Computed values

SnGeSi$_4$O$_{12}$ in C2, No. 5 / SevenNet-0 (machine-learned potential) / B$_0$: 31 GPa
C54-TiSi$_2$, antimony substitutional on silicon, under +2.4% of biaxial strain in the (001) plane, 4.17% Sb / PBE / a: 4.919 Å / b-axis lattice constant: 8.463 Å / lattice parameter c: 8.565 Å / average of the 10 shortest interatomic distances from the doping site: 2.811 Å / volumetric strain based on volume per atom: 0.623 %
Al$_7$P$_2$As$_5$ in R3m, No. 160, tin substitutional on arsenic (site 4 of 5), 1 in 15 / r2SCAN (remark: doubtful: the moment doesn't fit the electron count, so bands are partly filled on this k-mesh) / theoretical largest spacing between adjacent energy levels near the Fermi level: 0.666 eV / theoretical energy of the lowest unoccupied state relative to the highest occupied state: 0.000 eV
ZrHf$_2$CN in R3m, No. 160 / PBE (remark: doubtful: the average over energy may be far from the value at the Fermi level itself, and can even change the other way) / mean density of states in a window of roughly ±0.4 eV centred on E$_F$: 0.522 states/eV per atom
Cd$_2$MgPAs in P3m1, No. 156, (11-20) surface, 8.4 Å film / LDA (remark: doubtful: it includes the strain energy of another functional's geometry) / surface formation energy: 0.78 J/m^2
Pd5Ni in P-3m1 / PET-OMat-S (machine-learned potential) / single-crystal elastic constant C44: 41.23 GPa / Hill-averaged Poisson ratio: 0.371 / v$_L$ (polycrystal): 4.476 km/s / transverse elastic wave velocity in the polycrystal: 2.030 km/s / Debye temperature derived from elastic moduli: 278.4 K
TiNb2MoSi8 in C222, Ge substituting for Si (next to 1 Mo, 3 Nb, 9 Si and 1 Ti), 1 in 16 / rev-vdW-DF2 (remark: doubtful: it includes the strain energy of another functional's geometry) / substitution energy: 0.52 eV
PtCo, (11-20) slab, about 8 Å thick ({110} on the underlying cubic axes), with Ir for the outermost Co / LDA / mean density of states in a window of roughly ±0.2 eV centred on E$_F$: 1.460 states/eV per atom / spin polarization near the Fermi level: -23.72 % / largest local magnetic moment (spin contribution): 1.801 Bohr magnetons
L21 InMnNi$_2$ / PBEsol / mean density of states in a window of roughly ±0.2 eV centred on E$_F$: 0.695 states/eV per atom / average electron speed at the Fermi level: 4.629 10⁵ m/s / spin polarization near the Fermi level: -34.83 % / largest local magnetic moment (spin contribution): 3.686 Bohr magnetons [measured: ordered moment 3.7 μB (for Mn, 15 K, XMCD)]
Si$_3$SnC$_2$ in P321, No. 150 / r2SCAN / V/N: 14.7 Å³ per atom
NaO in P-62m, No. 189, neutral vacancy on the sodium sublattice (site 1 of 2), 36-atom cell / RPBE / total magnetization of the cell: 1 Bohr magnetons / largest local magnetic moment (spin contribution): 0.158 Bohr magnetons
PdFe in R-3m, Mn substituting for Fe, 25% Mn / SCAN / mean density of states in a window of roughly ±0.4 eV centred on E$_F$: 0.794 states/eV per atom / spin polarization near the Fermi level: -67.30 % / total magnetization of the cell: 14.79 Bohr magnetons / largest local magnetic moment (spin contribution): 3.949 Bohr magnetons